[DFT (r2SCAN)] PdY in Cmcm: net magnetic moment = 0.00 μB per atom
[DFT (PBEsol)] ZrIr2 in Fd-3m, compare: structure: volume in PBEsol = 16.52 Å³ per atom, formation energy in PBEsol = -0.683 eV per atom [measured: volume = 16.61 Å³/atom (diffraction)]